When Nb replacing vanadium in cubic VMg$_2$O$_4$ [Fd$\bar{3}$m, cubic] (sublattice concentration 1/4) is calculated with vdW-DF2, the electronic DOS in a window of about ±0.4 eV centered on the Fermi energy is 0.285 states/eV per atom, the spin polarisation near the Fermi level is 98.74 %, the total spin moment per cell is 4 Bohr magnetons and the largest single-site spin moment (m$_{max}$) is 1.238 Bohr magnetons.

We ran r2SCAN-L on a neutral Zr-on-Hf antisite in HfZrTi2Si8 [Pmm2] (48-atom cell, from the pure elements) (remark: doubtful: it includes the strain energy of another functional's geometry) and found that its E$_{form}$ is -0.3 eV.

We ran SevenNet-l3i5 (machine-learned potential) on tetragonal Sn$_3$Y$_5$ [I4/mcm, tetragonal] and found that its E$_f$ is -0.7 eV atom⁻¹. In the lab, Sn3Y5 (P63/mcm) shows a formation enthalpy of -582.4 kJ/mol (calorimetry).

When Te replacing B in AlB2-type VB$_2$ [P6/mmm, hexagonal] (6.25% Te-doped) is calculated with PBEsol+DMFT, the largest long-lived d-shell local moment in the paramagnetic state is 0.238 Bohr magnetons and the max. d-shell μ$_{inst}$ is 1.830 Bohr magnetons.

When a two-dimensional (2D) nanosheet of monoclinic SbNbSe$_4$ [C2/m, monoclinic] (1L nanosheet) is calculated with PET-OMat-S (machine-learned potential) (remark: doubtful: it includes the strain energy of another functional's geometry), the E$_f$ is -0.5 eV atom⁻¹.

We ran DFT-r2SCAN on orthorhombic InZnNO(010) [Pmc2$_1$, orthorhombic] (slab thickness = 5.8 Å) (remark: doubtful: the cells may differ in a second way, such as a distortion that only some of them made, so their differences needn't come from the stated change) and found that its calculated E$_g$ is 1.0 eV.

When rhombohedral Sn$_2$Pd$_4$YMg(11$\bar{2}$0) [R$\bar{3}$m, rhombohedral] (slab thickness = 9.2 Å) is calculated with r2SCAN+D3(BJ)-ATM (remark: doubtful), the electronic DOS in a window of about ±0.2 eV centered on the Fermi energy is 0.466 states/eV per atom.

We ran r2SCAN+SOC on rhombohedral GaCuAu$_2$Sc$_4$ [R$\bar{3}$m, rhombohedral] (remark: doubtful: it includes the strain energy of another functional's geometry) and found that its E$_f$ is -0.7 eV atom⁻¹.

When Ga substituting for Sn in Mg3RuPd2Sn3 [P-62m] (1 in 9) is calculated with DFT-HSE06, the electronic DOS in a window of about ±0.4 eV centered on the Fermi energy is 0.327 states/eV per atom.

When orthorhombic ZnSc$_2$N(001) [Cmcm, orthorhombic] (slab thickness = 6.6 Å) is calculated with DFT-PBEsol, the specific surface energy is 1.5 J/m^2.

We ran HISS on NpAsS [P4/nmm] and found that its electronic DOS in a window of about ±0.2 eV centered on the Fermi energy is 0.156 states/eV per atom, its spin polarisation near the Fermi level is 44.24 % and its largest single-site spin moment (m$_{max}$) is 3.572 Bohr magnetons.

We ran DFT-r2SCAN on orthorhombic Pb$_3$SeTe$_2$(100) [Pmmn, orthorhombic] (slab thickness = 4.5 Å) and found that its mean nearest-neighbour (NN) spacing is 2.928 Å, its vertical distance between the film's topmost and bottommost nuclei is 2.404 Å and its separation of the closest pair of atoms is 2.807 Å.

We ran DFT-HSE06 on hexagonal Ga$_2$Mg [P6$_3$/mmc, hexagonal] and found that its electronic DOS in a window of about ±0.2 eV centered on the Fermi energy is 0.218 states/eV per atom.

We ran DFT-HSE06 on monoclinic CdPb$_4$Se$_2$STe$_2$ [Cm, monoclinic] and found that its average distance d$_{avg}$ from Se to the 6 nearest atoms is 3.028 Å and its average distance d$_{avg}$ from S to the 6 nearest atoms is 2.974 Å.

When the neutral Ga vacancy (site 1 of 2) in orthorhombic AlGa$_3$Sb$_4$ [C222$_1$, orthorhombic] (relative to the pure elements, supercell of 32 atoms) is calculated with DFT-HSE06 (remark: doubtful: it includes the strain energy of another functional's geometry), the E$_{form}$ is 3.2 eV.

We ran DFT-HSE06 on C replacing N in tetragonal AuPtCa$_2$N [P4/mmm, tetragonal] (sublattice concentration 1/8) and found that its substitution energy is 0.5 eV.